- CaGeF6 (space group R-3): DFT (r2SCAN) computed E$_{g}$ 7.5 eV
- bismuth indium tantalum oxide (Bi$_{2}$InTaO$_{7}$) (space group Imma): G0W0 with spin-orbit coupling computed E$_{g}$ 3.1 eV; vs measured: Bi2InTaO7 (Fd-3m): band gap 2.81 eV
- beta-K2SO4-type barium orthosilicate: r2SCAN, at 300 K with vibrations r2SCAN volume at 300 K including vibrational effects 16.25 Å³/atom; vs measured: volume 15.84 Å³/atom (diffraction)
- titanium vanadium gallium carbide (TiV$_{2}$GaC$_{2}$) (space group P6$_{3}$/mmc): DFT (r2SCAN) compression modulus 204 GPa
- MgFeCo intermetallic (space group Imma), (112) surface: DFT (r2SCAN) electron work function 3.9 eV
- wurtzite-derived Zn$_{2}$PN$_{3}$, temperature: 300, mass of: P, mass: 92.9: Boltzmann equation in r2SCAN, with P's mass set to 92.9 off-diagonal share of the phonon thermal conductivity at 300 K from r2SCAN Boltzmann transport with one atomic species assigned a different mass 0.76 %, 4-phonon to total scattering rate ratio τ$_{4ph}$⁻¹/τ$_{tot}$⁻¹ for heat-carrying modes with one element's mass rescaled (phonon BTE, r2SCAN, 300 K) 4.1 %, κ-weighted median phonon MFP at 300 K with mass substitution on one element (Boltzmann transport, r2SCAN meta-GGA) 272.3 nm, r2SCAN phonon thermal conductivity in the a direction at 300 K from Boltzmann transport theory with one element's mass artificially altered 31.94 W/m-K, κ$_{L}$ along b at 300 K (r2SCAN, phonon BTE, modified mass for one element) 31.07 W/m-K, phonon thermal conductivity in the c direction at 300 K from the BTE with r2SCAN force constants and one element assigned a different mass 37.10 W/m-K
- SmAlO3 (space group Pnma): hybrid DFT (HSE06) (remark: 4f levels left out) computed smallest direct gap 6.21 eV, bandgap calculated with spin–orbit coupling (SOC) 6.17 eV
- magnesium sulfate (MgSO$_{4}$) (space group Cmcm), temperature: 300, mass of: Mg, mass: 58.7: Boltzmann equation in r2SCAN+U+rVV10, with Mg's mass set to 58.7 ratio of four-phonon to total scattering for heat-transporting modes at T = 300 K in an r2SCAN+U BTE calculation with the mass of one atomic species altered 6.9 %, mean free path above which phonons carry half of the heat at 300 K (Boltzmann transport equation, r²SCAN+U, altered mass for one element) 22.7 nm, lattice thermal conductivity along the a axis at 300 K from the Boltzmann transport equation using r²SCAN+U, with the mass of one element altered 10.50 W/m-K, b-axis κ$_{L}$ at 300 K (r2SCAN+U, phonon BTE, one element's mass altered) 6.76 W/m-K, phonon thermal conductivity in the c direction at 300 K from the BTE with r2SCAN+U force constants and an artificial mass for one element 6.95 W/m-K